{"compound": "SrCa2Ag", "space_group": "P4mm", "method": "r2SCAN", "phonon-induced electrical resistivity parallel to the basal plane at room temperature [μΩ cm]": 21.14, "c-axis resistivity due to electron-phonon scattering at room temperature [μΩ cm]": 17.77, "total EPC strength λ": 0.243, "conduction-electron mean free path at room temperature [nm]": 11.04}
{"compound": "LiH4WNS4", "space_group": "I-4, No. 82", "method": "r²SCAN+D3(BJ)", "calculated electronic band gap [eV]": 2.1}
{"compound": "ZnHgBi2As2", "space_group": "Pm", "method": "PBEsol", "softest optical mode frequency at q = 0 (negative if unstable) [cm-1]": 23.98}
{"compound": "Ta4ZnC2S", "space_group": "P-6m2, No. 187", "method": "HSE06", "DOS near E_F (about ±0.2 eV) [states/eV per atom]": 0.351}
{"compound": "InSbSe4", "space_group": "C2/m, No. 12", "method": "PET-OMAD-S (machine-learned potential)", "remark": "without LO-TO splitting", "ω_max(Γ) [cm-1]": 214}
{"compound": "2H-WSe2", "space_group": "P63/mmc", "observed": "highest zone-centre phonon = 310 cm⁻¹ (resonant Raman scattering)", "method": "LDA", "remark": "without LO-TO splitting", "ω_max(Γ) [cm-1]": 309}
{"compound": "GaAlPAs", "space_group": "R3m, No. 160", "method": "SCAN+rVV10", "calculated E_g^dir [eV]": 1.561}
{"compound": "ZrTi5N6", "space_group": "P4/mmm, No. 123", "method": "PBEsol", "ρ(300 K) [μΩ cm]": 20}
{"compound": "Pt2B", "space_group": "Pnnm, No. 58", "method": "LDA", "cell volume per atom [Å^3/atom]": 13}
{"compound": "Zn2SiO4-III", "space_group": "Pnma, No. 62", "system": "+4.5% [001]/[010] shear strain", "observed": "unstrained Zn2SiO4 (willemite, R-3): band gap = 5.4 eV", "method": "N12", "calculated electronic band gap [eV]": 3.3}
{"compound": "NaGaSiO4", "space_group": "I-4, No. 82", "method": "PBEsol", "cell volume per atom [Å^3/atom]": 14}
{"compound": "Sr2CdSb2", "space_group": "Cmc2_1, No. 36", "system": "uniaxial [001] strain of +0.5%", "method": "PBEsol", "softest optical mode frequency at q = 0 (negative if unstable) [cm-1]": 50.95}
{"compound": "Al6As5Sb", "space_group": "P-4m2, No. 115", "method": "evGW0@PBEsol", "calculated E_g^dir [eV]": 1.701}
{"compound": "MgHf2C", "space_group": "P6_3/mmc, No. 194", "method": "r2SCAN", "phonon-induced electrical resistivity parallel to the basal plane at room temperature [μΩ cm]": 14.84, "c-axis resistivity due to electron-phonon scattering at room temperature [μΩ cm]": 60.50, "total EPC strength λ": 0.270, "conduction-electron mean free path at room temperature [nm]": 8.419}
{"compound": "CdSbO2F", "space_group": "P2_1/m, No. 11", "method": "SevenNet-l3i5+D3(BJ) (machine-learned potential)", "remark": "without LO-TO splitting", "ω_max(Γ) [cm-1]": 637}
{"compound": "CsRbS", "space_group": "P4_2/mmc, No. 131", "method": "DSH", "calculated E_g^dir [eV]": 4.071}
{"compound": "BaCu2Bi2", "space_group": "P4/nmm, No. 129", "method": "AM05", "cell volume per atom [Å^3/atom]": 25}
{"compound": "Mg7Se6Te", "space_group": "R3m", "method": "HSE06", "calculated electronic band gap [eV]": 2.4}
{"compound": "In3Al3P5N", "space_group": "P3m1, No. 156", "method": "HSE06", "remark": "doubtful: it includes the strain energy of another functional's geometry", "ΔE_f [eV/atom]": -0.4}
{"compound": "W2TaAl", "space_group": "P4_2/mmc, No. 131", "method": "LDA+SOC", "calculated electronic band gap [eV]": 0.0}
{"compound": "SnGe3", "space_group": "P-4m2", "system": "+1% biaxial strain in the (001) plane", "method": "PET-OMAD-S (machine-learned potential)", "energy difference ΔE with respect to the unstrained lattice [meV atom⁻¹]": 1.272, "average in-plane stress (tensile positive) [GPa]": 0.800}
{"compound": "Mg2ZnS2Te", "space_group": "Cmc2_1, No. 36", "method": "PBEsol", "ΔE_f [eV/atom]": -1.0}
{"compound": "VFeF6", "space_group": "R-3", "system": "+1% biaxial strain in the (0001) plane", "method": "r2SCAN", "remark": "doubtful", "average in-plane stress (tensile positive) [GPa]": 0.299}
{"compound": "InAl2NAs2", "space_group": "P3m1, No. 156", "system": "ε_biax = +3% in the (0001) plane, all other strains zero", "method": "r2SCAN", "average nearest-neighbour interatomic distance [Å]": 2.247, "shortest As–neighbor distance in the first coordination shell [Å]": 2.449, "maximum first-shell bond length around arsenic [Å]": 2.656}
{"compound": "RuCoGaGe", "space_group": "F-43m, No. 216", "method": "MACE-MPA-0 (machine-learned potential)", "bulk modulus K [GPa]": 199}
{"compound": "AgCu2", "space_group": "I4/mmm, No. 139", "method": "r²SCAN+rVV10", "remark": "doubtful", "avg. Fermi velocity v_F [10⁵ m/s]": 10.11}
{"compound": "HfTeH2", "space_group": "I4mm", "method": "PBEsol", "bulk modulus K [GPa]": 86}
{"compound": "LaTi2Zn", "space_group": "P4/mmm, No. 123", "method": "AM05", "avg. Fermi velocity v_F [10⁵ m/s]": 2.729}
{"compound": "BaAuGa2Si", "space_group": "I4mm", "method": "r2SCAN", "ρ(300 K) [μΩ cm]": 30}
{"compound": "PF5", "space_group": "P6_3/mmc, No. 194", "system": "P = 1.5 GPa", "method": "HSE06+D3", "calculated E_g^dir [eV]": 10.16}
{"compound": "NaBC", "space_group": "P6_3/mmc, No. 194", "system": "under biaxial strain of -1.5% in the (0001) plane", "method": "LDA", "energy difference ΔE with respect to the unstrained lattice [meV atom⁻¹]": 8.012, "average in-plane stress (tensile positive) [GPa]": -9.719}
{"compound": "ScGeTe3", "space_group": "P-31m, No. 162", "method": "r²SCAN+D3(BJ)", "density ρ [g/cc]": 5.347, "average nearest-neighbour interatomic distance [Å]": 2.617, "unit-cell edge length a [Å]": 7.083, "lattice parameter c [Å]": 7.154, "average Ge-site bond length (4 nearest neighbors) [Å]": 2.531}